fcc Ag / GFN1-xTB (tight binding) / volume 19 Å³ per atom [measured: volume = 17.05 Å³/atom (293 K, diffraction)]
ordered Sc0.5Al0.5N (P-4m2), (001)-plane biaxial strain: -1% / PET-OMAD-S (machine-learned potential) / volume 12 Å³ per atom
C2PtRb2 (P-3m1) / r2SCAN meta-GGA / volume 26 Å³ per atom [measured: volume = 26.08 Å³/atom (diffraction)]
CuGaTi2 (P4/mmm) / DFT (PBEsol) / volume 14 Å³ per atom
cubic TeZn, at a pressure of 1.5 GPa / LAK / volume 29 Å³ per atom [measured: TeZn (F-43m) at ambient pressure: volume = 28.22 Å³/atom (diffraction)]
delta-Al3Ni2 (P-3m1), +1% uniaxial strain along [0001] / SevenNet-0 (machine-learned potential) / volume 14 Å³ per atom
rock-salt ScP (Fm-3m) / DFT (PBE) / volume 19 Å³ per atom [measured: volume = 18.74 Å³/atom (diffraction)]
AuCu2Y3 (P-3m1) / DFT (PBEsol) / volume 21 Å³ per atom